AsCrFMn in Pmmn | r²SCAN+rVV10 | density 5.65 g/cm³ | energy above competing phases 43 meV/atom | cohesive energy 4.06 eV/atom | states at Fermi level 0.16 per eV per atom
InMoO3 in R32 | r²SCAN+U | net moment 0.00 μB/atom
N4Ti5 in I4/m, (130) slab | DFT-r2SCAN | surface energy 1.74 J/m2
corundum-type indium oxide | r²SCAN+U | volume 12.8 Å³/atom; vs experiment: volume 12.61 Å³/atom (diffraction)
Ba3O5Ru in Immm | DFT-r2SCAN | largest atomic moment 1.11 μB | magnetisation 0.00 T | size of the spin polarisation at Fermi level 0.00 % | lead of parallel spins over the best other order -7 meV per magnetic atom
ThSi in Pnma | DFT-r2SCAN | shear modulus 38 GPa | Young's modulus 101 GPa
Ti9Mo3Al4 in Pmm2 | DFT-r2SCAN | bulk modulus 138 GPa
gamma-indium monoselenide, gap: G0W0, wavelength: 589, thickness: 500 | G0W0 from r²SCAN | calculated band gap by G0W0 to which the spectrum is moved 1.44 eV; vs experiment: band gap 1.25 eV (γ, single crystal, 298 K, PL peak energy, exfoliated multilayer flake about 20 nm thick, photoluminescence)
Mn4SnTe2 in I4/mmm | r²SCAN+rVV10 | net moment 0.00 μB/atom
LuNbO3 in Pbca | DFT-r2SCAN | volume 12.3 Å³/atom
CsH6IrMn in P4/nmm | DFT-r2SCAN | largest atomic moment 3.77 μB | magnetisation 0.00 T | lead of parallel spins over the best other order -26 meV per magnetic atom
CoFe3Ge4La2 in C222, (010) slab | DFT-r2SCAN | surface energy 1.24 J/m2
Cu4O4Zr in R-3m | DFT-r2SCAN | energy of formation -1.30 eV/atom
Cu3NaO12Ru2Zn2 in Pn-3 | r²SCAN+U | gain of a non-collinear order over the lowest collinear one 0.0 meV per magnetic atom | gain of a non-collinear order with the crystal held 0.0 meV per magnetic atom | gain of a non-coplanar order over the lowest flat or collinear one 0.0 meV per magnetic atom | gain of the lowest order found, collinear or not, over the try's own 0.0 meV per magnetic atom | net moment per magnetic atom with spins free to turn 0.00 μB | magnetisation with spins free to turn 0.00 T
Fe4Rh3Pt in I4/mmm | DFT-r2SCAN | density 11.20 g/cm³ | energy above competing phases 50 meV/atom | cohesive energy 5.29 eV/atom | states at Fermi level 0.64 per eV per atom
Ni2H(OH) in P-3m1 | r²SCAN+rVV10 | energy of formation -0.42 eV/atom
NNb3 in Pnma | DFT-r2SCAN | bulk modulus 207 GPa
Mo2C in P-31m, (21-31) surface | DFT-r2SCAN | surface energy 2.90 J/m2
CaRh3Sc2 in P4/mmm | DFT-r2SCAN | energy of formation -0.85 eV/atom
BiCdLaO in P4/nmm | DFT-r2SCAN | volume 24.0 Å³/atom
CrIrNi2 in Imma | DFT-r2SCAN | largest atomic moment 2.58 μB | magnetisation 0.33 T | size of the spin polarisation at Fermi level 76 % | lead of parallel spins over the best other order 47 meV per magnetic atom
cubic perovskite BiGaO3 | DFT-r2SCAN | energy of formation -1.48 eV/atom
MgGaAt5 in P-1 | r²SCAN+rVV10 | energy of formation -0.57 eV/atom
AlO6SbSi in P3 | DFT-r2SCAN | volume 11.6 Å³/atom